According to r²SCAN, MgHgS₂ (R3̄m, rhombohedral) has a density of 4.97 g/cm3, a decomposition energy ΔEd (compound minus competing phases) of 68 meV per atom and an E_coh of 2.91 eV/atom.

At the r²SCAN+rVV10 level, InAlSbAs(112̄0) (R3m, rhombohedral) shows a VBM depth below vacuum of 5.15 eV.

According to r²SCAN, FeRuIrGe(0 0 1) (P2₁/m, monoclinic) has a WF of 4.45 eV.

At the r²SCAN level, interstitial H (Hᵢ) in chalcopyrite BeSiN₂ (I4̄2d, tetragonal) (remark: in a cell of 24 atoms, may include the filling of a band) shows a H–host binding energy for a single guest atom of -3.45 eV.

According to HSE06, La3MnAlS7 (P63) has a calculated energy band gap of 3.00 eV.

At the HSE06 level, InAlO3 (Pnma) shows a calculated minimum direct band gap of 4.40 eV, a bandgap calculated with spin–orbit coupling (SOC) of 4.40 eV, a density of 5.32 g/cm3 and a decomposition energy ΔEd (compound minus competing phases) of 9 meV per atom.

According to r²SCAN+rVV10, K2TiSb2S6 (P-3) has a density of 3.32 g/cm3, a decomposition energy ΔEd (compound minus competing phases) of 21 meV per atom and an E_coh of 3.83 eV/atom.

According to r²SCAN+rVV10, a neutral Te vacancy (VTe) in Ca₈MgCd₃As₄Te₆ (Pm, monoclinic) has a vacancy-induced Δμ_tot of 0.00 Bohr magnetons.

At the r²SCAN level, Sc₃SbS₃ (I4₁32, cubic) shows a compression modulus of 65 GPa.

Experiment gives NaNbO3 (orthorhombic perovskite, Pbcm) a formation enthalpy of -1299 kJ/mol (powder, 298 K, oxide melt solution calorimetry with thermochemical cycle). According to PBEsol, ilmenite-type NaNbO₃ (R3̄, rhombohedral) has a heat of formation of -2.56 eV/atom.

At the r²SCAN level, Zr₃₂BC₂₄N₇ (P4/mmm, tetragonal) shows a magnetization M of 0.00 μ_B/atom.

According to r²SCAN+rVV10, Hf7Pd8Sn4Sb4 (I-4m2) has a density of 10.24 g/cm3, a decomposition energy ΔEd (compound minus competing phases) of 9 meV per atom and an E_coh of 5.43 eV/atom.

According to HSE06, MgCdS₂ (Pna2₁, orthorhombic) has a calculated minimum direct band gap of 3.38 eV.

At the r²SCAN+rVV10 level, CaIn₂Se₄(1 0 0) (Pnma, orthorhombic) shows a surface energy of 0.53 J/m².

At the r²SCAN level, HfNb₂C₃ (Immm, orthorhombic) shows a calculated energy band gap of 0.00 eV.

According to r²SCAN, SrGa2Se4 (Fddd) has an average volume per atom of 27.1 Å^3/atom.

At the r²SCAN level, Sn₇Ge₉O₂₄ (R3, rhombohedral) shows a magnetization M of 0.00 μ_B/atom.

Measurements on Ag3AsS3 (R3c) find a formation enthalpy of -121.4 kJ/mol (powder, 298 K, EMF with solid electrolyte). According to r²SCAN+rVV10, Ag₃AsS₃ (R3c, rhombohedral) has a heat of formation of -0.15 eV/atom.

According to r²SCAN+U, Sr₄La₂Fe₂Ga₂O₁₃ (Cmmm, orthorhombic) has a calculated minimum direct band gap of 2.74 eV.

At the r²SCAN+rVV10 level, RhPd₃Bi₈ (R3̄, rhombohedral) shows a magnetization M of 0.00 μ_B/atom.

According to r²SCAN, against HSE06's band edges, Li replacing Mg (LiMg) in Mg₃ZnO₄ (Cm, monoclinic) has a dopant acceptor level above the VBM of 0.39 eV and a distance of the deepest charge transition level from the closer band edge of 0.39 eV.

At the r²SCAN+rVV10 level, Zn2SbN3 (C2/m) shows an average volume per atom of 10.7 Å^3/atom.

At the r²SCAN+rVV10 level, CsAuTlIn3 (P4/mmm) shows an elongation of the equilibrium morphology of 1, a flatness of the equilibrium crystal habit of 3.03, a percentage of total facet area from the dominant form in the equilibrium morphology of 63 %, a weighted surface energy of the Wulff shape of 0.28 J/m², an energy of formation of a 5 nm nanocrystal of -0.157 eV/atom and a sphericity Ψ of the equilibrium particle shape of 0.72.

According to r²SCAN, Mg₇Sn₈GeF₄₈ (R3̄, rhombohedral) has an average volume per atom of 13.6 Å^3/atom.